First-principles data

Calculations on HfScN2 (space group P63/mmc) with DFT-r2SCAN yield a mean atomic volume of 11 Å³ per atom.

Calculations on KZnSO4F (space group C2/c) with DFT-r2SCAN yield a mean atomic volume of 13 Å³ per atom.

With DFT-r2SCAN, we obtain for laurionite-type SrOHI a mean atomic volume of 22 Å³ per atom.

Calculations on In5Ac (space group P4/mmm) with DFT-r2SCAN yield a mean atomic volume of 28 Å³ per atom.

With r²SCAN+rVV10, we obtain for In2Cd3S6 (space group R3) a mean atomic volume of 26 Å³ per atom.

With DFT-r2SCAN, we obtain for ReCrSrO6 (space group P312) a mean atomic volume of 13 Å³ per atom.

With DFT-r2SCAN, we obtain for monoclinic ZrO2 a mean atomic volume of 12 Å³ per atom. Experiment gives it a volume of 11.72 Å³/atom (diffraction).

With r²SCAN+rVV10, we obtain for Mg3ZnS4 (space group Pmn21) a mean atomic volume of 22 Å³ per atom.

With r²SCAN+rVV10, we obtain for Zn2Si2As3P (space group C2) a mean atomic volume of 21 Å³ per atom.

Calculations on Os2Th4Br3 (space group P-3m1) with vdW-DF-cx yield a mean atomic volume of 29 Å³ per atom.

Calculations on Ir4MgBa2Ge4 (space group Cmcm) with r²SCAN+rVV10 yield a mean atomic volume of 21 Å³ per atom.

Calculations on In2SbAs (space group I-42d) with r²SCAN+rVV10 yield a mean atomic volume of 31 Å³ per atom.

With DFT-r2SCAN, we obtain for Ca3MnO4 (space group C2/m) a mean atomic volume of 13 Å³ per atom.

With DFT-r2SCAN, we obtain for GeSi7O16 (space group Immm) a mean atomic volume of 8 Å³ per atom.

Calculations on Nb6CaO16 (space group Amm2) with r²SCANh yield a mean atomic volume of 13 Å³ per atom.

With DFT-r2SCAN, we obtain for LiSiB (space group P63mc) a mean atomic volume of 10 Å³ per atom.

Calculations on Sc3In2Se6 (space group C2/m) with r²SCAN+rVV10 yield a mean atomic volume of 25 Å³ per atom.

Calculations on Zr5GeSb3 (space group P63/mcm) with DFT-r2SCAN yield a mean atomic volume of 21 Å³ per atom.

Calculations on Al2Y5O2 (space group Imma) with DFT-PBEsol yield a mean atomic volume of 22 Å³ per atom.

Calculations on GaIrBa2 (space group R3m) with r²SCAN+rVV10 yield a mean atomic volume of 36 Å³ per atom.

With DFT-HSE06, we obtain for CrMgO4 (space group C2/m) a mean atomic volume of 12 Å³ per atom. Measurements on it find a volume of 12.47 Å³/atom (diffraction).

With DFT-r2SCAN, we obtain for MgLiGe (space group C2/c) (without spin polarization) a mean atomic volume of 17 Å³ per atom.

Calculations on BeZn3Te4 (space group P-43m) with r²SCAN+rVV10 yield a mean atomic volume of 27 Å³ per atom.

Calculations on FeCo6 (space group R-3) with DFT-r2SCAN yield a mean atomic volume of 11 Å³ per atom.